Calculated properties

[rev-vdW-DF2] scheelite HfGeO4: isotropic shear modulus = 97.5 GPa, isotropic Young's modulus = 256 GPa, isotropic Poisson's ratio = 0.312, elastic modulus C11 = 418 GPa, elastic modulus C12 = 172 GPa, elastic modulus C13 = 137 GPa
[r2SCAN0] Tb3Fe5O12 (Ia-3d): isotropic shear modulus = 85.0 GPa, isotropic Young's modulus = 220 GPa, isotropic Poisson's ratio = 0.295, elastic modulus C11 = 296 GPa, elastic modulus C12 = 121 GPa, elastic modulus C13 = 121 GPa
[BLYP] orthorhombic chromium arsenide (CrAs) (Pnma): isotropic shear modulus = 57.1 GPa, isotropic Young's modulus = 141 GPa, isotropic Poisson's ratio = 0.232, elastic modulus C11 = 155 GPa, elastic modulus C12 = 56.3 GPa, elastic modulus C13 = 60.8 GPa
[PBE+D3] gamma-TiAl (P4/mmm): isotropic shear modulus = 75.8 GPa, isotropic Young's modulus = 189 GPa, isotropic Poisson's ratio = 0.246, elastic modulus C11 = 219 GPa, elastic modulus C12 = 61.0 GPa, elastic modulus C13 = 94.0 GPa [experiment: TiAl (γ, P4/mmm): shear modulus = 75.7 GPa (298 K), Young's modulus = 175 GPa, Poisson's ratio = 0.238]
[DFT (LDA)] YAB (YAl3(BO3)4): isotropic shear modulus = 86.4 GPa, isotropic Young's modulus = 228 GPa, isotropic Poisson's ratio = 0.319, elastic modulus C11 = 419 GPa, elastic modulus C12 = 222 GPa, elastic modulus C13 = 107 GPa [experiment: C11 = 404.7 GPa (295 K, ultrasonic pulse-echo), C12 = 211.4 GPa (295 K, ultrasonic pulse-echo), C13 = 97.5 GPa (295 K, ultrasonic pulse-echo)]
[MS2] thenardite-type Cd2SiO4: isotropic shear modulus = 43.1 GPa, isotropic Young's modulus = 116 GPa, isotropic Poisson's ratio = 0.347, elastic modulus C11 = 189 GPa, elastic modulus C12 = 69.5 GPa, elastic modulus C13 = 134 GPa
[hybrid DFT (HSE06)] rutile-type MnF2: isotropic shear modulus = 30.7 GPa, isotropic Young's modulus = 82.7 GPa, isotropic Poisson's ratio = 0.348, elastic modulus C11 = 104 GPa, elastic modulus C12 = 81.5 GPa, elastic modulus C13 = 72.5 GPa [experiment: shear modulus = 29.99 GPa (rutile, 293 K, Hill average of single-crystal constants, pulse ultrasonic), Poisson's ratio = 0.341 (rutile, 300 K, Hill average of single-crystal constants, pulse ultrasonic), C11 = 103 GPa (rutile, single crystal, ultrasonic light diffraction), C12 = 82 GPa (single crystal, 200 K, ultrasonic velocity), C13 = 70.7 GPa (rutile, single crystal, 300 K, ultrasonic velocity)]
[r2SCANh] δ-AlO(OH) (Pmn21): isotropic shear modulus = 150 GPa, isotropic Young's modulus = 349 GPa, isotropic Poisson's ratio = 0.168, elastic modulus C11 = 446 GPa, elastic modulus C12 = 74.3 GPa, elastic modulus C13 = 107 GPa [experiment: shear modulus = 145.2 GPa (single crystal, Brillouin scattering)]
[LAK] wurtzite CdS (P63mc): isotropic shear modulus = 17.8 GPa, isotropic Young's modulus = 48.4 GPa, isotropic Poisson's ratio = 0.360, elastic modulus C11 = 80.2 GPa, elastic modulus C12 = 47.3 GPa, elastic modulus C13 = 43.8 GPa [experiment: shear modulus = 15 GPa (hexagonal, polycrystal, 293 K), Young's modulus = 45 GPa, Poisson's ratio = 0.38 (hexagonal, polycrystal, 293 K), C11 = 81.6 GPa (hexagonal, single crystal), C12 = 52.12 GPa (hexagonal, single crystal), C13 = 51 GPa]
[RPBE] c-BAs: isotropic shear modulus = 123 GPa, isotropic Young's modulus = 277 GPa, isotropic Poisson's ratio = 0.130, elastic modulus C11 = 258 GPa, elastic modulus C12 = 58.2 GPa, elastic modulus C13 = 58.2 GPa [experiment: shear modulus = 128 GPa (zincblende, single crystal, averaged), Young's modulus = 388 GPa (cubic, single crystal), Poisson's ratio = 0.22 (cubic), C11 = 291 GPa (single crystal, 295 K, picosecond interferometry), C12 = 79.5 GPa (zinc blende, single crystal, from C11 and literature bulk modulus)]
[MS2] AlB2-type ScB2: isotropic shear modulus = 211 GPa, isotropic Young's modulus = 468 GPa, isotropic Poisson's ratio = 0.111, elastic modulus C11 = 537 GPa, elastic modulus C12 = 49.3 GPa, elastic modulus C13 = 63.8 GPa [experiment: Young's modulus = 480 GPa (experiment quoted from Levchenko et al.)]
[vdW-DF-cx] trigonal lithium calcium aluminum fluoride (LiCaAlF6) (P-31c): isotropic shear modulus = 37.5 GPa, isotropic Young's modulus = 95.0 GPa, isotropic Poisson's ratio = 0.267, elastic modulus C11 = 116 GPa, elastic modulus C12 = 39.6 GPa, elastic modulus C13 = 49.0 GPa [experiment: Young's modulus = 110 GPa (single crystal)]
[r2SCAN+rVV10] monoclinic niobium selenide (NbSe3) (P21/m): isotropic shear modulus = 27.1 GPa, isotropic Young's modulus = 67.7 GPa, isotropic Poisson's ratio = 0.251, elastic modulus C11 = 56.7 GPa, elastic modulus C12 = 18.6 GPa, elastic modulus C13 = 25.8 GPa [experiment: Young's modulus = 250 GPa (298 K, along chain axis, vibrating reed)]
[r2SCAN+D3] Na (Im-3m): isotropic shear modulus = 3.12 GPa, isotropic Young's modulus = 8.31 GPa, isotropic Poisson's ratio = 0.332, elastic modulus C11 = 9.4 GPa, elastic modulus C12 = 7.6 GPa, elastic modulus C13 = 7.6 GPa [experiment: shear modulus = 2.1 GPa (Voigt-Reuss-Hill average of measured elastic constants), Young's modulus = 6.8 GPa (bcc), Poisson's ratio = 0.342 (bcc), C11 = 7 GPa (single crystal, 300 K), C12 = 6.47 GPa (bcc, single crystal, 299 K, adiabatic)]
[DFT (LDA)] zircon GdVO4: isotropic shear modulus = 49.0 GPa, isotropic Young's modulus = 132 GPa, isotropic Poisson's ratio = 0.349, elastic modulus C11 = 262 GPa, elastic modulus C12 = 53.7 GPa, elastic modulus C13 = 91.0 GPa
[BEEF-vdW] Ta2AlC MAX phase (P63/mmc): isotropic shear modulus = 125 GPa, isotropic Young's modulus = 309 GPa, isotropic Poisson's ratio = 0.239, elastic modulus C11 = 342 GPa, elastic modulus C12 = 119 GPa, elastic modulus C13 = 129 GPa [experiment: shear modulus = 121 GPa (polycrystal, experiment), Young's modulus = 292 GPa (polycrystal, experiment), Poisson's ratio = 0.2 (211 MAX phase)]